We ran PBE on TiHfSi [P63/mmc] and found that its volume per atom is 17 Å3/atom.
When tetragonal In6P5As [No. 115] is calculated with SevenNet-0 (machine-learned potential), the G_Hill is 27.97 GPa, the Young's modulus (Voigt–Reuss–Hill average) is 71.94 GPa, the elastic stiffness c11 is 97.85 GPa, the elastic stiffness c12 is 33.13 GPa, the elastic stiffness c13 is 39.12 GPa and the elastic stiffness c33 is 85.59 GPa.
When AlB2-type NbB2 is calculated with optB88-vdW, the volume per atom is 9 Å3/atom.
We ran PBEsol on rhombohedral Ti4Co7Ge3Si3 [No. 160] (-1% (0001) biaxial strain) and found that its strain energy is 3.417 meV atom⁻¹ and its half-trace of the in-plane stress tensor (compression negative) is -4.416 GPa.
When monoclinic Se [No. 12] (P = 0.5 GPa) is calculated with r2SCAN, the longest Se bond length in the first coordination shell is 3.121 Å and the relative volume change is -0.923 %.
We ran HSE06@PBE on beta-BiI (relaxed from C2/m polymorph 1) and found that its calculated energy band gap is 1.0 eV. Experimentally, it has a band gap of 0.09 eV (ARPES).
When tetragonal Sr2ZrTiO6 [No. 123] is calculated with LDA, the calculated min. direct gap is 2.063 eV.
We ran PBE on Zr4Ni2In5 [P2/m] and found that its volume per atom is 21 Å3/atom.
We ran MACE-MPA-0 (machine-learned potential) on stranskiite (CuZn2As2O8) (+1.5% (010) biaxial strain) and found that its volume per atom is 13 Å3/atom. Measurements on unstrained CuZn2As2O8 (P-1) find a volume of 12.06 Å³/atom (diffraction).
We ran PBEsol0 on hexagonal ordered W0.5Mo0.5Se2 [No. 187] (+1.6% (0001) biaxial strain) and found that its calculated min. direct gap is 2.334 eV. In experiments on unstrained W0.5Mo0.5Se2 (alloy, P63/mmc), the smallest direct gap is 1.56 eV (optical absorption at room temperature).
When tetragonal Eu4CaO5 [No. 87] is calculated with PBE+U, the maximum spin magnetic moment on a single atom is 6.720 Bohr magnetons.
We ran PBEsol on monoclinic NiAu [No. 12] (-3% (100) biaxial strain) and found that its DOS within ~0.2 eV of EF is 1.162 states/eV per atom, its spin polarisation in the vicinity of the Fermi level is -57.75 %, its maximum spin magnetic moment on a single atom is 0.329 Bohr magnetons and its half-trace of the in-plane stress tensor (compression negative) is -10.66 GPa.
We ran PBEsol on monoclinic MgCdW2O8 [No. 3] (same cell size and shape as MgZnW2O8) and found that its average nearest-neighbor distance is 1.875 Å and its average distance from the Cd site to its 6 nearest neighbors is 2.187 Å.
When monoclinic Pt2Co2SiGe3 [No. 6] is calculated with PBEsol, the volume per atom is 14 Å3/atom.
We ran PBEsol on tetragonal ordered Hf0.25Zr0.75O2 [No. 123] and found that its lattice parameter a is 3.574 Å, its c lattice constant is 10.11 Å, its ρ is 7.457 g/cm³, its average nearest-neighbor distance is 2.187 Å, its minimum distance from O to its nearest neighbors is 2.180 Å and its longest O bond length in the first coordination shell is 2.193 Å.
When AuCu I (-1% (001) biaxial strain) is calculated with PET-OMat-S (machine-learned potential), the volume per atom is 15 Å3/atom. Experimentally, unstrained AuCu (P4/mmm) has a volume of 14.39 Å³/atom (diffraction).